Computed values

- Ge2TeSe (space group R3m, rhombohedral), wavelength: 1280, thickness: 2500, diameter: 30, bias: 5, gap: HSE06, bands: semilocal: HSE06, with r²SCAN's spin-orbit correction computed band gap energy E_g of the photodiode material 0.62 eV
- Mg2AgB2 (space group R-3m, rhombohedral): DFT (r2SCAN) modulus of rigidity 62 GPa, Young's modulus (Y) 153 GPa
- ZrTiRu4Ge2 (space group P4/mmm): hybrid DFT (HSE06) magnetic moment per atom 0.00 Bohr magnetons per atom
- K2TaSbO6 (space group P4/mmm, tetragonal): DFT (r2SCAN) average volume per atom 12.6 Å³ per atom
- AlWOF5 (space group I4/m, tetragonal), temperature: 300: Boltzmann equation in r²SCAN+U (remark: without scattering by spins) Tr(κ_ph)/3 at 300 K from the phonon Boltzmann equation at the r2SCAN+U level 8.35 W/m-K, lowest directional κ_L at 300 K (r²SCAN+U) 7.72 W/m-K, κ_L,max/κ_L,min (r2SCAN+U, 300 K) 1.2
- AlN (space group F-43m): G0W0 from r²SCAN computed minimum direct gap minus fundamental gap from G0W0, excluding exciton binding 0.97 eV
- ZnMoSeO6 (space group P21212, orthorhombic): r²SCAN+rVV10 enthalpy of formation -1.57 eV/atom
- CuCdSi3Sb5 (space group P1, triclinic): r²SCAN+rVV10 crystallographic density D_x 5.24 g/cm³, energy above the convex hull of competing phases 143 meV per atom, cohesive energy E_c 3.27 eV/atom
- GaAlSb2 (space group P-4m2), gap: own, wavelength: 365, period: 100, width: 30, height: 150: r²SCAN with the gap of VASP's r²SCAN, with independent particles n (film, λ = 365 nm) 4.49, film k at 365 nm 2.14
- Ruddlesden-Popper Ca2MnO4 (space group I41/acd, tetragonal): PBEsol+U (remark: without LO-TO splitting) highest phonon wavenumber at q = 0 (without LO–TO splitting) 810 cm-1
- Ba5Bi6O18 (space group P321, trigonal): DFT (r2SCAN) magnetic moment per atom 0.00 Bohr magnetons per atom
- Hg2GeTe4 (space group I-4, tetragonal), temperature: 300: r²SCAN+rVV10 κ_L along c at 300 K (r2SCAN-BTE) 0.78 W/m-K; vs experiment: thermal conductivity 1 W/(m K) (polycrystal, 323 K, less the electrons' part)
- In4S3 (space group Pnma, orthorhombic): DFT (r2SCAN) B_0 22 GPa
- Li3Be3As2P (space group P4/nmm, tetragonal), temperature: 300: hybrid DFT (HSE06) c-axis lattice thermal conductivity at 300 K from the Boltzmann transport equation with HSE06 2.32 W/m-K
- Ge3AsO8 (space group Immm, orthorhombic): DFT (r2SCAN) net transport spin polarization along the majority-spin direction 0.00 %, minimum plasma energy ħω_p over all directions 1.51 eV, intraband plasma frequency maximised over crystal directions 3.64 eV, ρλ product 30.8 10⁻¹⁶ Ω m², resistivity times electron mean free path along the axis where the product is smallest 16.7 10⁻¹⁶ Ω m², resistivity × electron MFP, worst axis 74.6 10⁻¹⁶ Ω m²
- NaLaZn2As2O (space group P4/nmm), temperature: 300: Boltzmann equation in PET-MAD, on a structure that the potential relaxed and DFT didn't fractional contribution of the wave-like channel to κ_ph at T = 300 K from the BTE using a machine-learning potential (MLP) 5.60 %, τ_4ph⁻¹/τ_tot⁻¹ for heat-carrying phonons at T = 300 K (machine-learned potential, Boltzmann equation) 7.5 %, Λ_50 at 300 K (phonon BTE, MLIP) 12.9 nm, 300 K lattice thermal conductivity (LTC) along a from the Peierls–Boltzmann equation using a machine-learned potential 4.50 W/m-K, b-axis lattice thermal conductivity at 300 K (machine-learned interatomic potential, phonon BTE) 4.50 W/m-K, c-axis lattice thermal conductivity at 300 K from the Boltzmann transport equation with a machine-learned potential 1.27 W/m-K
- SbTe (space group P-3m1, trigonal): r²SCAN+rVV10 B_0 33 GPa
- BeGeP2 (space group Pna21, orthorhombic): DFT (r2SCAN) average volume per atom 17.5 Å³ per atom
- GaGeCN (space group P3m1): DFT (r2SCAN) enthalpy of formation -0.12 eV/atom
- CaLu2O4 (space group Fd-3m, cubic): r²SCAN0, of the electrons alone, at long wavelengths birefringence 0.000, index of refraction (n) 1.801
- FeCo2Ni (space group Fm-3m): DFT (r2SCAN) enthalpy of formation -0.02 eV/atom
- Ga (space group P42/mnm, tetragonal): DFT (r2SCAN) average volume per atom 22.2 Å³ per atom; vs experiment: Ga (Cmcm): volume 18.63 Å³/atom (220 K, diffraction)
- ScGeO (space group P4/nmm), (101) surface: DFT (r2SCAN) work function 4.30 eV
- BiFe2SbO6 (space group R3, rhombohedral): r²SCAN+U modulus of rigidity 31 GPa, Young's modulus (Y) 82 GPa
- Bi4MgS7 (space group P-3m1, trigonal): r²SCAN+rVV10 average volume per atom 24.8 Å³ per atom
- CuPd2Ir3O6 (space group P-3m1, trigonal): DFT (r2SCAN) modulus of rigidity 49 GPa, Young's modulus (Y) 137 GPa
- Lu2ZnO4 (space group Fd-3m): DFT (r2SCAN) crystallographic density D_x 8.48 g/cm³, cohesive energy E_c 6.16 eV/atom
- Hf4AsN4Cl2 (space group R-3m, rhombohedral): r²SCAN+rVV10 modulus of rigidity 32 GPa, Young's modulus (Y) 85 GPa
- Li4H2Te3 (space group P-3m1, trigonal): r²SCAN+D4 average volume per atom 23.1 Å³ per atom
- Ca3VO4 (space group Pm-3m, cubic): r²SCAN+U enthalpy of formation -2.94 eV/atom
- KTiO2 (space group I-42d, tetragonal): r²SCAN+U magnetic moment per atom 0.00 Bohr magnetons per atom
- Li6Pd5As (space group P-62m, hexagonal): DFT (r2SCAN) magnetic moment per atom 0.00 Bohr magnetons per atom